PdNiGeSi (Pmn2₁, orthorhombic) | MACE-MPA-0 (machine-learned potential) (remark: without LO-TO splitting) | highest optical phonon frequency at Γ: 371 1/cm
Fe₃Si (Pm3̄m, cubic) | DFT (PBE) | DOS near EF (about ±0.2 eV): 0.738 states/eV per atom | mean Fermi velocity ⟨vF⟩: 2.425 10⁵ m/s | spin polarisation near the Fermi level: -62.03 % | highest spin moment of any atom: 2.113 Bohr magnetons; vs measured: Fe3Si (DO3 ordered, Fm-3m): ordered moment 1.35 μB (for Fe, polarized neutron diffraction)
TaMoAs₄ (P1, triclinic) | DFT (PBE) | DOS near EF (about ±0.4 eV): 0.429 states/eV per atom
ZnGeN₂ (R3m, rhombohedral), (112̄0) face, 8.0 Å thick | DFT-LDA | ionization potential: 5.82 eV
MgCd₂Se₃ (P3m1, trigonal), substitutional As on the Se site (site 2 of 6), 1 in every 18 substituted | DFT (PBE) | lattice parameter a: 4.329 Å | unit-cell parameter c: 21.31 Å | average bond length at the dopant site (4 nearest neighbors): 2.627 Å | volume change per atom: -0.086 %
LaAgO₂ (R3̄m, rhombohedral), (112̄0) face, 3.8 Å thick | PBE+D3 | ionization potential: 4.63 eV
CuPt-ordered InAlP2 (R3m) | DFT (PBE) | volume per atom: 23.5 A^3/atom
Cd₂SbPS₆ (Cm, monoclinic) | PBE+D3(BJ) | volume per atom: 22.8 A^3/atom